{"formula": "TiMoSSe3", "sg": "P3m1, #156", "case": "(0001)-plane biaxial strain: +1.6%, cell clamped out of plane", "xc": "PBEsol+DMFT", "largest lasting moment of a d shell in the paramagnet [μB]": 0.113, "largest instantaneous moment of a d shell [μB]": 1.772, "mass enhancement of the quasiparticles": 1.109}
{"formula": "intermetallic Rh2ZnAl", "sg": "P4/mmm, #123", "xc": "BEEF-vdW", "density of states within about 0.2 eV of the Fermi level [states/eV per atom]": 0.292, "mean Fermi velocity [10⁵ m/s]": 6.909}
{"formula": "GeAsSe", "sg": "Pnna, #52", "xc": "r2SCAN+D3(BJ)", "lattice constant a [Å]": 5.082, "lattice constant b [Å]": 10.18, "lattice constant c [Å]": 11.91, "density [g/cm³]": 4.883, "mean distance to the nearest neighbour [Å]": 2.391, "shortest distance from Se to its first shell of neighbours [Å]": 2.355, "observed": "a = 5.062, b = 10.117, c = 11.687 Å (diffraction, on the paper's own axes), density 5.03 g/cm³ (X-ray density, X-ray diffraction)"}
{"formula": "intermetallic MgZrZn", "sg": "P4/nmm, #129", "case": "(001) in-plane biaxial strain of +1.2%", "xc": "HSE06 hybrid DFT", "remark": "without LO-TO splitting", "highest zone-center phonon frequency [cm⁻¹]": 233}
{"formula": "chalcopyrite BeSiN2", "sg": "I-42d, #122", "case": "(100) in-plane biaxial strain of -1.5%", "xc": "HSE06 hybrid DFT", "theoretical band gap [eV]": 4.76}
{"formula": "intermetallic Ca6AgAuIn4", "sg": "I4/mmm, #139", "xc": "HISS", "density of states within about 0.4 eV of the Fermi level [states/eV per atom]": 0.421, "energy of mixing from Ca3AgIn2 and Ca3AuIn2 in the P4/mmm structure [meV/atom]": 0.545}
{"formula": "Zr3NbC4", "sg": "Cmmm", "xc": "HSE06 hybrid DFT", "volume [Å³ per atom]": 12.4}
{"formula": "Al2BP2As", "sg": "P3m1", "case": "-1.5% biaxial strain in the (10-10) plane", "xc": "evGW0@r2SCAN", "theoretical band gap [eV]": 1.80}